- V2SeO6 (space group P42/mnm): PBE+U mean atomic volume 10.8 Å³/atom
- Hf1 N8 Zr7 (space group C2/m, No. 12), -2.25% biaxial strain in the (001) plane: MACE-MPA-0 (machine-learned potential) mean atomic volume 11.9 Å³/atom
- Cl1 K1 Se3 (space group R3m, No. 160): PBE+D3(BJ) mean atomic volume 30.6 Å³/atom
- Mo1 S1 Te1 (space group F4̄3m, No. 216): PET-MAD-S 1.6 (machine-learned potential) mean atomic volume 22.5 Å³/atom
- h-BN-type MgO, +0.75% uniaxial strain along [0001]: DFT (LDA) mean atomic volume 10.7 Å³/atom [lab value: unstrained MgO (Fm-3m): volume = 9.33 Å³/atom (298 K, diffraction)]
- ZrSnS3Se (space group P3m1), +0.75% biaxial strain in the (0001) plane: PET-MAD-S 1.6+D3(BJ) (machine-learned potential) mean atomic volume 24.0 Å³/atom
- cubic ScPb2TaO6 (space group Fm-3m): DFT (r2SCAN) mean atomic volume 13.4 Å³/atom
- Al1 Ga1 O5 Sn1 (space group P2/m, No. 10): DFT-PBE mean atomic volume 11.7 Å³/atom
- Mo7 N8 V1 (space group P3m1, No. 156): SevenNet-0 (machine-learned potential) mean atomic volume 10.1 Å³/atom
- O4 Si1 Ti1 (space group Cmmm, No. 65): SevenNet-l3i5+D3(BJ) (machine-learned potential) mean atomic volume 9.2 Å³/atom
- O1 Zn1 (space group F4̄3m, No. 216): DFT-PBE mean atomic volume 12.3 Å³/atom [lab value: O1 Zn1 (P63mc): volume = 11.80 Å³/atom (diffraction)]
- TiNbN2 (space group P-6m2), at 4 GPa: DFT (r2SCAN) mean atomic volume 10.0 Å³/atom
- As2 Eu1 Pd1 Pt1 (space group P4/nmm, No. 129), +1.5% biaxial strain in the (001) plane: SevenNet-0 (machine-learned potential) mean atomic volume 20.2 Å³/atom
- ZrTi3O8 (space group P-4m2), -3.6% biaxial strain in the (110) plane: GFN1-xTB (tight binding) mean atomic volume 10.5 Å³/atom
- Co1 Fe6 Pt1 (space group P4/mmm, No. 123), +1% biaxial strain in the (001) plane: DFT-PBEsol mean atomic volume 11.9 Å³/atom
- Al1 Ga2 N3 (space group Fmm2, No. 42): optB88-vdW mean atomic volume 13.3 Å³/atom